PET-MAD-S 1.6 (machine-learned potential) gives Hf₂In₂N in R3̄m a formation enthalpy of -0.9 eV per atom.
GGA-PBEsol predicts that CsTaOBrCl₃ in P1 (remark: doubtful) has a hole conductivity effective mass (directional harmonic mean) of 1.790 m_e.
GGA-PBEsol predicts that In₄LaCd in P4/mmm has a lowest q = 0 optical phonon frequency ν_opt (minus sign if imaginary) of 41.91 cm-1.
HSE06 hybrid DFT gives Sc₂VPO₈ in I4̄m2 a computed VBM–CBM gap of 4.4 eV. As measured, ScV0.5P0.5O4 (alloy, I41/amd) has a band gap of 3.46 eV (295 K, diffuse reflectance).